DFT results

Q: What does r2SCAN meta-GGA give for cubic LaCoO₃ (Pm3̄m, no. 221)?
A: The volume per atom is 11 Å³/atom.
When it is measured, the volume is 11.15 Å³/atom (diffraction).

Q: What does r2SCAN+rVV10 give for LaTiAs2 (P-3m1)?
A: The volume per atom is 23 Å³/atom.

Q: What does r2SCAN meta-GGA give for BaTe₂O₇ (Imma, no. 74)?
A: The volume per atom is 14 Å³/atom.

Q: What does r2SCAN+rVV10 give for TaPd₂Se₄ (Pnma, no. 62)?
A: The volume per atom is 21 Å³/atom.

Q: What does rev-vdW-DF2 give for PdSiS₃ (Pmma, no. 51)?
A: The volume per atom is 21 Å³/atom.

Q: What does r2SCAN+rVV10 give for SnSb (P3̄m1, no. 164)?
A: The volume per atom is 33 Å³/atom.
In experiments on SnSb (Fm-3m), the volume is 28.79 Å³/atom (diffraction).

Task: estimate the r2SCAN+U+rVV10 result for W₂MoO₇ (P2₁/c, no. 14).
Answer: volume per atom 12 Å³/atom

Q: What does r2SCAN meta-GGA give for Cu₄ZrTi₂O₈ (P2/m, no. 10)?
A: The volume per atom is 13 Å³/atom.

Q: What does HSE06 hybrid DFT give for GaMoO₃ (R3̄, no. 148)?
A: The volume per atom is 10 Å³/atom.

Task: estimate the r2SCAN meta-GGA result for C15 HfFe₂.
Answer: volume per atom 14 Å³/atom

Task: estimate the r2SCAN meta-GGA result for PdSi₃ (Cmc2₁, no. 36).
Answer: volume per atom 18 Å³/atom

Q: What does r2SCAN meta-GGA give for K2CoO3 (P21/m)?
A: The volume per atom is 17 Å³/atom.

Q: What does r2SCAN+rVV10 give for orthorhombic As?
A: The volume per atom is 24 Å³/atom.
Measurements on As (Cmce) find a volume of 22.43 Å³/atom (diffraction).

Q: What does r2SCAN+rVV10 give for YBiIn2O6 (P31m)?
A: The volume per atom is 14 Å³/atom.

Task: estimate the r2SCAN meta-GGA result for Cs₂ZnSn (I4₁/amd, no. 141).
Answer: volume per atom 45 Å³/atom

Q: What does r2SCAN meta-GGA give for WN₂ (P4₂nm, no. 102) (no spin)?
A: The volume per atom is 12 Å³/atom.
Experimentally, WN2 (R-3m) has a volume of 13.18 Å³/atom (diffraction).

Task: estimate the r2SCAN meta-GGA result for Ba₂CuTaTe₅ (P1, no. 1).
Answer: volume per atom 37 Å³/atom

Q: What does r2SCAN+rVV10 give for Ga₂Te₅ (I4/m, no. 87)?
A: The volume per atom is 31 Å³/atom.

Task: estimate the r2SCAN+rVV10 result for Ga₂TiS₅ (C2/m, no. 12).
Answer: volume per atom 20 Å³/atom

Q: What does r2SCAN+U+rVV10 give for (H₃O)Mn(HSO₄)(O₂)(SO₄)·4H₂O (P1̄, no. 2)?
A: The volume per atom is 9 Å³/atom.

Task: estimate the r2SCAN meta-GGA result for Hf₆GaSb (Pm3̄, no. 200).
Answer: volume per atom 21 Å³/atom

Q: What does r2SCAN meta-GGA give for cubic AlN (F4̄3m, no. 216)?
A: The volume per atom is 10 Å³/atom.
Experimentally, AlN (P63mc) has a volume of 10.43 Å³/atom (diffraction).

Q: What does r2SCAN+rVV10 give for Mn₃In₂Al₄Te₇Se₅ (Pmm2, no. 25)?
A: The volume per atom is 30 Å³/atom.

Q: What does HSE06 hybrid DFT give for Fe11O16 (Pm)?
A: The volume per atom is 11 Å³/atom.

Task: estimate the r2SCAN meta-GGA result for Ba₂ZnZrS₅ (P1̄, no. 2).
Answer: volume per atom 25 Å³/atom

Task: estimate the r2SCAN meta-GGA result for NbFeSi (Pnma, no. 62).
Answer: volume per atom 14 Å³/atom

Q: What does r2SCAN meta-GGA give for HfFeSi3 (Immm)?
A: The volume per atom is 14 Å³/atom.

Task: estimate the r2SCAN meta-GGA result for NbB (I4₁/amd, no. 141).
Answer: volume per atom 11 Å³/atom
Measurements on NbB (Cmcm) find a volume of 11.39 Å³/atom (diffraction).

Task: estimate the r2SCAN+rVV10 result for GeSe₃S (P1, no. 1).
Answer: volume per atom 26 Å³/atom

Q: What does r2SCAN+U give for CuCo2FeO5 (Cm)?
A: The volume per atom is 10 Å³/atom.

Q: What does r2SCAN+U give for ScTi3O6 (P-62m)?
A: The volume per atom is 11 Å³/atom.

Task: estimate the r2SCAN meta-GGA result for ZrTi₂C (R3̄m, no. 166).
Answer: volume per atom 16 Å³/atom